Computed values

Measurements on MoO3 (molybdite, Pnma) find a formation enthalpy of -745.2 kJ/mol (298.15 K). r2SCAN+rVV10 gives molybdenum trioxide (MoO3) (No. 159) an energy of formation of -2.07 eV per atom. r2SCAN+rVV10 predicts that KCaBi (No. 129) has a density of 3.99 g/cm³, an energy above competing phases of 9 meV/atom and a cohesive energy of 2.76 eV/atom. r2SCAN+rVV10 predicts that ZnC2N3 (No. 2) has a lowest optical vibration of 46 cm⁻¹, a highest vibration at Γ, with the longitudinal shift of 2357 cm⁻¹ and a total width of the hyperbolic ranges of 277 cm⁻¹. r2SCAN+rVV10 gives HfSb2S5 (C2/m) a calculated band gap of 1.77 eV. Measurements on KCuO (I4/mmm) find a volume of 19.82 Å³/atom (diffraction). r2SCAN gives KCuO (No. 139) a volume of 19.6 Å³ per atom. r2SCAN, from the optical spectrum gives LiSr2Mg3 (No. 194) a plasma energy of the free electrons of 3.92 eV. r2SCAN gives BaTiB2O6 (No. 8) a net moment of 0.00 μB per atom. r2SCAN, of the electrons alone, at long wavelengths predicts that K3BF6 (No. 225) has a refractive index of 1.430 and a birefringence of 0.000. r2SCAN+rVV10 predicts that LiYCSe (P21/c) has a density of 4.35 g/cm³, a cohesive energy of 5.32 eV/atom and a states at Fermi level of 0.10 per eV per atom. r2SCAN gives CaZn2Al2 (No. 139) a net moment of 0.00 μB per atom. When TiN (cubic, Fm-3m) is measured, the formation enthalpy is -338 kJ/mol (298 K). r2SCAN gives titanium nitride (TiN) (No. 194) an energy of formation of -1.89 eV per atom. r2SCAN, for the best-conducting or the mean polarisation predicts that Pd2As (No. 36) has an energy of the lowest plasmon for the best-conducting or the mean polarisation of 17.73 eV. r2SCAN gives YFeSi2 (P21/m) (no spin) a density of 5.16 g/cm³, a cohesive energy of 5.15 eV/atom and a states at Fermi level of 0.342 per eV per atom. r2SCAN with the coupling to phonons predicts that IrPtP (F-43m) has a Sommerfeld coefficient γ in r2SCAN of 11.22 mJ/(mol K²). optB86b-vdW predicts that Ta2NbS6 (No. 162) has an energy of formation of -1.11 eV per atom. r2SCAN gives CsRh2Bi2 (No. 139) a density of 8.54 g/cm³, an energy above competing phases of -37 meV/atom, a cohesive energy of 3.55 eV/atom and a states at Fermi level of 0.33 per eV per atom. As measured, PdCl2 (Pnnm) has a density of 4 g/cm³ (orthorhombic, 291 K). As measured, PdCl2 (phase not stated) has a cohesive energy of 2.83 eV per atom (heats of formation). r2SCAN+rVV10 gives alpha-palladium(II) chloride a density of 4.11 g/cm³, an energy above competing phases of 54 meV/atom and a cohesive energy of 3.01 eV/atom. r2SCAN predicts that TbBS3 (Pna21) (remark: 4f moments left out) has a net moment of 0.00 μB per atom. r2SCAN gives Li5AuO4 (No. 12) a volume of 10.1 Å³ per atom. HSE06 predicts that AgI3 (P-6m2) has a calculated least direct gap of 0.56 eV. As measured, Na2SO4 (Cmcm) has a volume of 12.57 Å³/atom (diffraction). As measured, Na2SO4 (II) has a formation enthalpy of -330.9 kcal/mol (298 K). a learned potential, on a structure that the potential relaxed and DFT didn't gives Na2SO4 (Pc) a volume by a learned potential, on a structure that it relaxed and DFT didn't of 15.41 Å³ per atom, a formation energy by a learned potential, on a structure that it relaxed and DFT didn't of -2.009 eV per atom and an energy above rivals by a learned potential, on a structure that it relaxed and DFT didn't of 69 meV per atom. PBEsol with the coupling to phonons, with spin-orbit coupling predicts that rock-salt PaAs has a Sommerfeld coefficient γ, with spin-orbit coupling of 7.31 mJ/(mol K²). the Bethe-Salpeter equation (on r2SCAN's bands) gives Ba3SrTa2O9 (P-3m1) (gap: G0W0) a binding energy of the lowest singlet exciton by the Bethe-Salpeter equation of 0.864 eV, a separation of the lowest singlet from the first that isn't dark of 126 meV and a height of the lowest singlet exciton above the lowest triplet of 151.1 meV. r2SCAN predicts that BaMg2In2 (No. 139) has a share of sunlight that a flat surface absorbs of 43 %, a plasmonic quality −ε1/ε2 at 300 nm of 0.85, a reflectance at 300 nm of 59 %, a transmittance of daylight through a film 10 nm thick of 30 %, a contrast of the reflectance between polarisations at 300 nm of 9 points and a ratio of the second-greatest to the greatest of the three principal plasma energies of 0.81. at 0 K, r2SCAN gives AgBiTi2O6 (No. 8) a largest clamped Pockels coefficient r of 34.59 pm/V, a clamped n³r in the best direction of 549.3 pm/V and a largest clamped n³r over the permittivity along the field of 10.36 pm/V. Experimentally, SbOCl (P21/c) has a formation enthalpy of -91 kcal/mol (298 K). r2SCAN+D4 predicts that antimony oxychloride (SbOCl) (No. 62) has an energy of formation of -1.29 eV per atom. Boltzmann equation in PET-MAD, on a structure that the potential relaxed and DFT didn't gives Sr3SnSiSe7 (No. 173) (temperature: 300) a share of the lattice thermal conductivity that is tunnelling between modes at 300 K by the Boltzmann equation in a learned potential of 18 %, a share of the heat-carrying phonons' scattering that is by four-phonon collisions at 300 K by the Boltzmann equation in a learned potential of 6 % and a free path beyond which half of the heat is carried at 300 K by the Boltzmann equation in a learned potential of 23.9 nm. r2SCAN gives Y2Mg2In (No. 139) (wavelength: 250, thickness: 10) a least plasma energy over polarisations of 2.92 eV, an energy of the lowest plasmon of 12.02 eV, a lightness L* of 81 and a width of the hyperbolic range of photon energy of 0.00 eV. r2SCAN+rVV10 gives CsHfIO6 (No. 149) a density of 5.37 g/cm³, an energy above competing phases of 91 meV/atom and a cohesive energy of 4.70 eV/atom. r2SCAN gives Sr2MgMoO6 (I4/m) a calculated Kane energy of the transition across the least direct gap of 0.00 eV. PBE predicts that orthorhombic TiNiSi (Pnma) has a lowest plasma frequency of any direction of 0.88 eV, a highest plasma frequency of any direction of 1.14 eV, a root-mean-square Fermi velocity of 2.06 10⁵ m/s, a resistivity times mean free path of 109.8 10⁻¹⁶ Ω m², a resistivity times mean free path, along the best axis of 84.6 10⁻¹⁶ Ω m² and a resistivity times mean free path, along the worst axis of 131.2 10⁻¹⁶ Ω m². In experiments on GeSe (Pnma), the density is 5.6 g/cm³. r2SCAN+D4 predicts that α-GeSe (Pnma) has a density of 5.25 g/cm³ and an energy above competing phases of 18 meV/atom.